First-principles data

According to HSE, As2Ru2SeTe (P-1, No. 2) (under 6 GPa pressure) has a computed band gap of 1.7 eV.

At the GGA-PBEsol level, AlCoSc2 (P4/mmm, No. 123) shows a magnetic moment of 0.1 μB per atom.

At the GGA-PBEsol level, GdHfN2 (R-3m) shows a volume of 13 Å³ per atom.

According to r²SCAN, NZr6 (P-31m, No. 162) (uniaxial strain ε = -1% along [11-20]) has a lattice constant a of 5.684 Å, a lattice constant c of 5.194 Å, a density of 6.458 g/cm³, a mean distance to the nearest neighbour of 2.255 Å, a shortest distance from Zr to its first shell of neighbours of 2.248 Å and a longest distance from Zr to its first shell of neighbours of 2.260 Å.

According to GGA-PBEsol, CoH6KZn (P312, No. 149) has a computed band gap of 1.6 eV.

At the r2SCAN+rVV10 level, S6Sn2W (C2/m, No. 12) shows a mean distance from the Sn site to its 6 nearest neighbours of 2.577 Å.

At the vdW-DF2 level, scandium antimonide (P63/mmc, No. 194) (initial structure: wurtzite) shows a density of states within about 0.2 eV of the Fermi level of 0.142 states/eV per atom, a shear modulus (Hill average) of 12.09 GPa, a Young's modulus (Hill average) of 33.35 GPa, an energy relative to the rocksalt structure of 117.7 meV/atom and a Poisson's ratio (Hill average) of 0.380.

At the MS0 level, C4H10F4GeS2 (P21/c, No. 14) (under 3 GPa pressure) (remark: doubtful) shows a hole mass (harmonic mean over directions) of 8.314 m_e.

According to TM, Cu3S4Sb (P-43m, No. 215) has a density of states within about 0.2 eV of the Fermi level of 0.243 states/eV per atom.

At the r2SCAN+D3(BJ) level, Cl4S2Sb4SeTe (Cm, No. 8) shows a formation energy of -0.6 eV per atom.

At the r²SCAN level, Fe5Pt4Co (P4/mmm) shows an elastic constant C13 of 178.5 GPa, an elastic constant C33 of 292.8 GPa, an elastic constant C44 of 110.0 GPa, a largest spin moment on one atom of 3.320 μB, a Poisson's ratio (Hill average) of 0.317 and a longitudinal speed of sound in a polycrystal of 4.915 km/s.

According to TASK, BiCs2PZn2 (P-6m2, No. 187) has a computed band gap of 0.0 eV.

At the HISS level, copper indium telluride (Pmn21, No. 31) (+3% biaxial strain in (001), no Poisson relaxation) shows a computed band gap of 0.7 eV. Measurements on unstrained CuInTe2 (I-42d) find a band gap of 0.97 eV (single crystal, 293 K, absorption edge from transmission and reflection).

At the r²SCAN level, Co4NiSi9W (R3m, No. 160) shows a formation energy of -0.3 eV per atom.

According to r²SCAN, LuN2Y (P-3m1, No. 164) (biaxial ε∥ = +1.2%, (0001) plane) has an energy relative to the unstrained cell of 4.639 meV/atom and a mean in-plane stress, positive in tension of 4.741 GPa.

At the PET-OMAD-S (machine-learned potential) level, Al5As4Sb (I-4) shows a bulk modulus of 63 GPa.